DFT results

crystal  space group  system  method  remark  result  experiment
Na-doped wurtzite ZnO with 4.17% cation substitution and compensating O vacancies on 2.08% of O sites  -  stress-free, one quasi-random Zn46Na2O47 cell  r2SCAN+rVV10  not checked against measurements  cell parameter a 3.244 angstrom; lattice constant c 5.210 angstrom  -
wurtzite-structure GaN containing 12.5 at.% zinc and 12.5 at.% hafnium relative to total cations  -  stress-free, one quasi-random Ga36Zn6Hf6N48 cell  LDA  not checked against measurements  cell parameter a 3.214 angstrom; lattice constant c 5.159 angstrom  -
wurtzite-structure AlN containing 25 at.% magnesium and 25 at.% titanium relative to total cations  -  stress-free, one quasi-random Al24Mg12Ti12N48 cell  r²SCAN  not checked against measurements  cell parameter a 3.233 angstrom; lattice constant c 5.026 angstrom  -
wurtzite ZnO with Li on 25% of the cation sites and Sc on 25% of the cation sites  -  stress-free, one quasi-random Zn24Li12Sc12O48 cell  r2SCAN+rVV10  not checked against measurements  cell parameter a 3.399 angstrom; lattice constant c 4.635 angstrom  -
zinc blende AlN  -  stress-free  r²SCAN  -  cell parameter a 4.370 angstrom  -
zincblende GaN with 41.7% Gd cation substitution  -  stress-free, one quasi-random Ga28Gd20N48 cell  LDA  not checked against measurements  cell parameter a 4.773 angstrom  -
zb-AlN:Ca,Hf with Ca on 12.5% and Hf on 12.5% of cation sites  -  stress-free, one quasi-random Al36Ca6Hf6N48 cell  GGA-PBEsol  not checked against measurements  cell parameter a 4.546 angstrom  -
rock salt Ga0.75Sc0.25N with Gd on 4.17% of the cation sites  -  stress-free, one quasi-random Ga34Sc12Gd2N48 cell  r²SCAN  not checked against measurements  cell parameter a 4.341 angstrom  -
wurtzite-type AlN with yttrium substituted on 16.7% of the cation sites  -  (0001) film at -1% biaxial strain, one quasi-random Al40Y8N48 cell  GGA-PBEsol  not checked against measurements  cell parameter a 3.198 angstrom; lattice constant c 5.116 angstrom  -
Al₀.₇₅Sc₀.₂₅N with 16.7% cation-site Y doping in the layered-hexagonal (h-BN-type) phase, layers held planar  -  clamped to the wurtzite phase's (0001) plane at +2% biaxial strain, one quasi-random Al28Sc12Y8N48 cell  GGA-PBEsol  not checked against measurements  cell parameter a 3.425 angstrom; lattice constant c 4.519 angstrom  -
wurtzite GaN doped with Ge (12.5% of cation sites), charge-compensated by cation vacancies (4.17% of cation sites)  -  stress-free, one quasi-random Ga40Ge6N48 cell  HSE06  not checked against measurements  cell parameter a 3.181 angstrom; lattice constant c 5.163 angstrom  -
GaN with 4.17% cation-site B doping in the layered-hexagonal (h-BN-type) phase, layers held planar  -  clamped to the wurtzite phase's (0001) plane at +3% biaxial strain, one quasi-random Ga46B2N48 cell  GGA-PBEsol  not checked against measurements  cell parameter a 3.251 angstrom; lattice constant c 4.876 angstrom  -
ZrO₂:(La,Nb) in the polar Pca2₁ phase, on 6.25% and 6.25% of cation sites respectively  -  stress-free, one quasi-random Zr28La2Nb2O64 cell  GGA-PBEsol  not checked against measurements  cell parameter a 5.278 angstrom; b lattice parameter 5.086 angstrom; lattice constant c 5.104 angstrom  -
hexagonal LaGa₂  #191  -  r²SCAN  the lattice has imaginary phonons at 295 K in one or more functionals  unit-cell edge length a 4.296 angstrom; lattice parameter c 4.491 angstrom  a = 4.32, c = 4.396 Å (AlB2 type)
Sr₂TiO₄ in the Ruddlesden-Popper structure with potassium on strontium sites and tantalum on titanium sites (2 K and 2 Ta in 4 formula units)  -  lowest arrangement found, stress-free, space group P4mm, the ideal Ruddlesden-Popper cell's axes a ≤ b  r2SCAN+rVV10  not checked against measurements  lattice parameter along the a axis 3.926 angstrom; b-axis lattice constant 3.926 angstrom; lattice parameter c 12.772 angstrom; unit-cell volume per formula unit (V/Z) 98.45 Å3; ⟨B–X–B⟩ angle (B = octahedral cation, X = bridging anion) 174.6 deg  -
perovskite-type CaTiO₃ in which hafnium replaces 1 of the titanium atoms in 8 formula units  -  stress-free, space group P1, pseudocubic axes a ≤ b ≤ c  GGA-PBEsol  not checked against measurements  lattice parameter along the a axis 3.819 angstrom; b-axis lattice constant 3.834 angstrom; lattice parameter c 3.838 angstrom; unit-cell volume per formula unit (V/Z) 56.18 Å3; ⟨B–X–B⟩ angle (B = octahedral cation, X = bridging anion) 152.4 deg; largest deviation of α, β or γ from 90° 1.2 deg  -
perovskite modification of SrZrO₃  -  (001) film at -2% biaxial strain, space group P21/m, pseudocubic axes a ≤ b  GGA-PBEsol  not checked against measurements  lattice parameter along the a axis 4.008 angstrom; b-axis lattice constant 4.008 angstrom; lattice parameter c 4.154 angstrom; unit-cell volume per formula unit (V/Z) 66.71 Å3; ⟨B–X–B⟩ angle (B = octahedral cation, X = bridging anion) 154.1 deg; largest deviation of α, β or γ from 90° 0.4 deg  -
gallium-doped Hf₀.₅Zr₀.₅O₂ in the polar Pca2_1 phase, Ga on 6.25% of cation sites with compensating V_O on 1.56% of O sites  -  (001) film at +1% biaxial strain, one quasi-random Hf15Zr15Ga2O63 cell  r²SCAN  not checked against measurements  cell parameter a 5.316 angstrom; b lattice parameter 5.089 angstrom; lattice constant c 5.046 angstrom  -
MoP  P-6m2  WC-type structure  GGA-PBEsol  -  unit-cell edge length a 3.207 angstrom; lattice parameter c 3.175 angstrom  a = 3.23 Å (hP2)
MoNi4  I4/m  -  r²SCAN  -  unit-cell edge length a 5.669 angstrom; lattice parameter c 3.523 angstrom  a = 5.724, c = 3.564 Å (tetragonal, X-ray diffraction)
rutile TiO2  -  (101) film at +2% biaxial strain, space group P1, the ideal rutile cell's axes  GGA-PBEsol  not checked against measurements  lattice parameter along the a axis 4.649 angstrom; b-axis lattice constant 4.685 angstrom; lattice parameter c 2.928 angstrom; unit-cell volume per formula unit (V/Z) 31.88 Å3; largest deviation of α, β or γ from 90° 1.6 deg  -
cubic LiPdIn₂  #225  -  GGA-PBEsol  -  unit-cell edge length a 6.5133 angstrom  -
ScPd  Pm-3m  -  GGA-PBEsol  -  unit-cell edge length a 3.2666 angstrom  a = 3.283 Å (diffraction)
zinc blende Al₀.₇₅Sc₀.₂₅N doped with Si on 18.8% of cation sites, charge-compensated by cation vacancies on 6.25% of cation sites  -  stress-free, one quasi-random Al24Sc12Si9N48 cell  r2SCAN+rVV10  not checked against measurements  cell parameter a 4.432 angstrom  -